* beta-Ga2O3 in C2/m, -1.5% biaxial strain in the (010) plane: vdW-DF-cx calculated smallest valence-to-conduction band gap at the same k-point 2.098 eV [experiment: unstrained Ga2O3 (β, C2/m): smallest direct gap 4.9 eV (ARPES)]
* FSiSr in R-3m: GGA-PBEsol formation enthalpy -2.14 eV/atom
* Al<sub>3</sub>As<sub>2</sub>P in Imm2, (001) in-plane biaxial strain of +3%: r²SCAN (remark: without LO-TO splitting) maximum zone-center phonon frequency (no LO-TO splitting) 406 cm^-1
* GaAl3As3Sb in P3m1, -2.4% biaxial strain in the (0001) plane: HSE (remark: without LO-TO splitting) maximum zone-center phonon frequency (no LO-TO splitting) 393 cm^-1
* AlB<sub>2</sub>N<sub>2</sub>P in I-4m2, +3% strain applied along the [110] axis: r²SCAN a-axis length 3.015 Å, lattice parameter c 12.55 Å, mass density 3.135 g/cm^3, mean nearest-neighbour (NN) spacing 1.787 Å, minimum first-shell coordination distance d<sub>min</sub> of B 1.735 Å, maximum distance from B to its first-shell neighbors 1.913 Å
* CuBS2 in I-42d, +1.5% uniaxial strain along [001]: GGA-PBEsol wavenumber of the lowest-lying optical phonon at the Brillouin zone centre (negative if imaginary) 102.7 cm^-1, mean phonon thermal conductivity κ<sub>ph</sub> at a temperature of 300 K 12.95 W m⁻¹ K⁻¹, lattice thermal conductivity perpendicular to the c axis at room temperature 12.36 W m⁻¹ K⁻¹, lattice thermal conductivity parallel to c (300 K) 14.12 W m⁻¹ K⁻¹, average lattice thermal conductivity of the isotopically pure crystal at room temperature 13.13 W m⁻¹ K⁻¹
* SnZr<sub>2</sub> in Cmmm: WC D(E) averaged from about 0.2 eV below to about 0.2 eV above E<sub>F</sub> 0.793 states/eV per atom
* ScSi in Pnma: WC D(E) averaged from about 0.2 eV below to about 0.2 eV above E<sub>F</sub> 0.514 states/eV per atom
* Na2CaCl4 in Cmmm: HISS+SOC calculated bandgap 7.44 eV
* AgInLa<sub>6</sub>Zn<sub>4</sub> in I4/mmm, +2.4% strain along [001], no Poisson relaxation: GGA-PBEsol D(E) averaged from about 0.4 eV below to about 0.4 eV above E<sub>F</sub> 0.978 states/eV per atom, energy relative to the unstrained structure 3.160 meV/atom, σ (uniaxial, tension positive) 1.558 GPa
* ordered TaMo<sub>0.5</sub>W<sub>2.5</sub> in P-4m2: r²SCAN intrinsic resistivity at 300 K 5.2 micro-ohm cm
* IrMoNbTi in F-43m, in the TiTaNbIr lattice: r²SCAN+SOC D(E) averaged from about 0.2 eV below to about 0.2 eV above E<sub>F</sub> 0.554 states/eV per atom, average electron speed at the Fermi level 2.547 10⁵ m/s
* C<sub>2</sub>NV<sub>3</sub> in Immm: HISS wavenumber of the lowest-lying optical phonon at the Brillouin zone centre (negative if imaginary) -184.4 cm^-1
* BGa<sub>2</sub>N<sub>2</sub>P in Imm2, +2% strain applied along the [001] axis: GGA-PBEsol (remark: without LO-TO splitting) maximum zone-center phonon frequency (no LO-TO splitting) 819 cm^-1
* O<sub>2</sub>S in Pmc2<sub>1</sub>: HSE06+D3 (remark: without LO-TO splitting) maximum zone-center phonon frequency (no LO-TO splitting) 1262 cm^-1 [experiment: O2S (Aea2): highest zone-centre phonon 1322 cm⁻¹ (infrared absorption)]
* ordered Mg<sub>0.5</sub>Zn<sub>0.5</sub>Se in R-3m: TASK average electron effective mass 0.27 m_e